{"compound": "ZnPdRhAl", "space_group": "F-43m", "method": "SCAN+rVV10", "atomic volume [Å3/atom]": 13.3}
{"compound": "Ti2V2CN", "space_group": "Pm", "method": "PET-OMat-S (machine-learned potential)", "atomic volume [Å3/atom]": 11.7}
{"compound": "LaNiO3", "space_group": "R-3c", "method": "r²SCAN", "atomic volume [Å3/atom]": 11.1, "experiment": "volume 11.25 Å³/atom (diffraction)"}
{"compound": "güggenite (Cu2MgO3)", "method": "MACE-MPA-0 (machine-learned potential)", "atomic volume [Å3/atom]": 10.4, "experiment": "volume 9.94 Å³/atom (diffraction)"}
{"compound": "Al4CuW", "space_group": "I4/mmm", "method": "LDA", "atomic volume [Å3/atom]": 17.1}
{"compound": "AlSc6N7", "space_group": "Immm", "system": "-0.8% equibiaxial strain in (001)", "method": "PET-OMAD-S (machine-learned potential)", "atomic volume [Å3/atom]": 10.6}
{"compound": "delafossite CoPdO2", "space_group": "R-3m", "system": "-0.75% uniaxial deformation along [1-100]", "method": "r²SCAN", "atomic volume [Å3/atom]": 10.2}
{"compound": "Zn3BeTe4", "space_group": "Pm", "method": "MACE-MPA-0 (machine-learned potential)", "atomic volume [Å3/atom]": 28.1}